- (SO2)(Cl2)2 [Fdd2]: r2SCAN+D4 magnetic moment 0.00 μB per atom
- orthorhombic rubidium nickel phosphide RbNi2P2 [Cmcm]: r2SCAN+rVV10 density 4.50 g/cm³, energy above competing phases -50 meV/atom, cohesive energy 4.14 eV/atom, states at Fermi level 0.27 per eV per atom
- rhombohedral sodium iron fluoride NaFeF6 [R-3]: r2SCAN+U density 3.05 g/cm³, energy above competing phases -39 meV/atom
- hexagonal O2 Si1 [P61]: r²SCAN computed least direct gap 6.66 eV; vs observed: O2 Si1 (P42/mnm): optical gap 8.75 eV (single crystal, 290 K, optical absorption threshold)
- orthorhombic potassium palladium phosphide K2PdP2 [Cmcm]: r2SCAN+rVV10 density 3.41 g/cm³, cohesive energy 3.10 eV/atom, states at Fermi level 0.526 per eV per atom; vs observed: density 3.142 g/cm³ (K2PdAs2 type, X-ray)
- orthorhombic cobalt iron chromium oxide CoFeCrO4 [Imma]: r2SCAN+U magnetic moment 0.29 μB per atom; vs observed: CoFeCrO4 (spinel, Fd-3m): saturation moment per atom 0.143 μB (4 K)
- orthorhombic rubidium chromium fluoride RbCrF3 [Cmcm]: r2SCAN+U largest atomic moment 3.11 μB, magnetisation 0.00 T, lead of parallel spins over the best other order -63.8 meV per magnetic atom
- monoclinic silver copper oxide Ag2Cu7O8 [P2/m]: r²SCAN formation energy -0.60 eV per atom
- monoclinic F7 O1 Sb1 Se1 [Cm]: r²SCAN volume 15.9 Å³ per atom
- tetragonal intermetallic Li5Mn2Ir7Ga6 [P-4m2]: GGA-PBE magnetic moment 0.00 μB per atom
- hexagonal intermetallic LaGaAl [P-6m2]: GGA-PBEsol formation energy -0.59 eV per atom
- HfCrSi [Pnma]: r²SCAN magnetic moment 0.00 μB per atom
- rhombohedral cesium zinc phosphide CsZn4P3 [R-3m]: r2SCAN+rVV10 volume 21.1 Å³ per atom; vs observed: CsZn4P3 (P4/mmm): volume 21.56 Å³/atom (200 K, diffraction)
- RbBaNiO3 [C2/m]: r2SCAN+U largest atomic moment 1.80 μB, magnetisation 0.00 T, lead of parallel spins over the best other order -222 meV per magnetic atom
- C3N4 [P-43m]: r²SCAN magnetic moment 0.00 μB per atom
- Cs2Li3GaO4 [Ibam]: HSE computed least direct gap 5.53 eV, density 4.68 g/cm³, energy above competing phases -18 meV/atom
- orthorhombic sodium mercury fluoride Na2HgF4 [Cmmm]: HSE computed band gap 4.25 eV
- orthorhombic cesium vanadium oxide CsV2O5 [Pmmn]: r²SCAN magnetic moment 0.12 μB per atom
- orthorhombic copper aluminum tin sulfide CuAlSnS4 [Imma]: r²SCAN volume 19.0 Å³ per atom
- tetragonal intermetallic YCr4Fe8 [I4/mmm]: GGA-PBEsol largest atomic moment 1.43 μB, magnetisation 0.67 T, size of the spin polarisation at Fermi level 17 %, lead of parallel spins over the best other order 14 meV per magnetic atom
- monoclinic radium iron palladium oxide Ra2FePdO6 [C2/m]: r2SCAN+U largest atomic moment 3.28 μB, magnetisation 0.00 T, lead of parallel spins over the best other order -3 meV per magnetic atom
- rhombohedral Mn3 Ni6 S4 Se4 [R3m]: GGA-PBE density 5.92 g/cm³, energy above competing phases 29 meV/atom, cohesive energy 4.10 eV/atom, states at Fermi level 0.43 per eV per atom
- cubic cesium silver cadmium hydride CsAgCdH4 [F-43m]: AFQMC on cohesion (against r2SCAN) correction by AFQMC to the cohesive energy -0.03 eV per atom
- monoclinic thallium rhenium chloride TlReCl6 [C2/c]: r2SCAN+rVV10 largest atomic moment 1.24 μB, magnetisation 0.12 T, size of the spin polarisation at Fermi level 100 %, lead of parallel spins over the best other order 9 meV per magnetic atom